Calculated properties

HSE run on YbCd2Sb2 (P-3m1) (remark: doubtful) finished: theoretical lowest direct band-gap energy E_dir = 0.673 eV
HSE run on Ca2SnS3 (No. 164) finished: theoretical lowest direct band-gap energy E_dir = 2.272 eV, directional harmonic mean hole mass ⟨1/m_h*⟩⁻¹ = 0.474 mₑ
HSE run on ScAg3As2O8 (No. 12), at a pressure of 4 GPa finished: theoretical lowest direct band-gap energy E_dir = 2.925 eV
HSE run on TiSnTe4 (I-4) finished: theoretical lowest direct band-gap energy E_dir = 1.042 eV
HSE run on Sr2SeH2 (No. 139) finished: theoretical lowest direct band-gap energy E_dir = 3.266 eV
HSE run on Mg5S2Se2Te (R3m) finished: theoretical lowest direct band-gap energy E_dir = 2.262 eV, directional harmonic mean hole mass ⟨1/m_h*⟩⁻¹ = 0.481 mₑ
HSE06+D3 run on BClBrI (No. 11) finished: theoretical lowest direct band-gap energy E_dir = 4.698 eV
GGA-PBEsol run on ZnAlSbTe (No. 160), +1% [1-100] uniaxial strain finished: theoretical lowest direct band-gap energy E_dir = 1.040 eV
HSE run on ordered Cd0.2Zn0.8Se (No. 160) finished: theoretical lowest direct band-gap energy E_dir = 1.940 eV; vs lab value: Cd0.2Zn0.8Se (alloy, zincblende, F-43m): band gap 2.37 eV (film, 300 K, spectroscopic ellipsometry)
HISS run on rutile germania finished: theoretical lowest direct band-gap energy E_dir = 5.077 eV; vs lab value: band gap 4.68 eV (rutile)
HSE run on ordered Rb0.6Li0.4I (No. 44), at the lattice parameters of Cs3Li2I5 finished: theoretical lowest direct band-gap energy E_dir = 4.334 eV
r²SCAN run on Ir2SbAsSe2 (No. 4), -2.25% [001] uniaxial strain finished: theoretical lowest direct band-gap energy E_dir = 1.657 eV
TASK run on ordered In0.25Ga0.75Sb (No. 160) finished: theoretical lowest direct band-gap energy E_dir = 0.285 eV; vs lab value: In0.25Ga0.75Sb (alloy, F-43m): band gap 0.5 eV (polycrystal, 300 K, electrical and optical)
GGA-PBEsol run on Na2HfSeO6 (No. 148) finished: theoretical lowest direct band-gap energy E_dir = 2.067 eV
HSE03 run on Ga2S2Te (No. 109), uniaxial [100] strain of +3%, laterally clamped finished: theoretical lowest direct band-gap energy E_dir = 2.773 eV
evGW0@r²SCAN run on SICl (No. 1) finished: theoretical lowest direct band-gap energy E_dir = 3.394 eV
DD-RSH-CAM run on CaS3 (Aea2) finished: theoretical lowest direct band-gap energy E_dir = 2.395 eV
ωB97X run on Al3P2As (No. 156), (0001) biaxial strain, ε_∥ = +2.25%, ε_⊥ = 0 finished: theoretical lowest direct band-gap energy E_dir = 7.458 eV
HSE06+D3(BJ) run on trigonal selenium (No. 152), under +3.38% shear between [0001] and [1-100] finished: theoretical lowest direct band-gap energy E_dir = 1.608 eV, E_strain = 2.950 meV per atom, tangential stress = 1.143 GPa; vs lab value: unstrained Se (P3221): smallest direct gap 1.95 eV (at an unstated temperature)
rVV10 run on ordered Mg0.4Cd0.6Te (No. 160) finished: theoretical lowest direct band-gap energy E_dir = 0.933 eV; vs lab value: Mg0.4Cd0.6Te (alloy, F-43m): band gap 2.35 eV (film, 5 K)
RS-DDH run on AlP (P42/mnm) finished: theoretical lowest direct band-gap energy E_dir = 2.595 eV; vs lab value: AlP (F-43m): smallest direct gap 3.62 eV (experimental value from Madelung's handbook)
PBE0 run on SrSiAs2 (I-42d) finished: theoretical lowest direct band-gap energy E_dir = 2.375 eV
HSE run on ordered Ga0.25Al0.75N (No. 215) finished: theoretical lowest direct band-gap energy E_dir = 4.658 eV; vs lab value: Ga0.25Al0.75N (alloy, wurtzite, P63mc): band gap 5.25 eV (film, 300 K, deep-UV photoluminescence)
r²SCAN run on ordered Mg0.75Cd0.25O (No. 47), -0.75% [100] uniaxial strain finished: theoretical lowest direct band-gap energy E_dir = 3.462 eV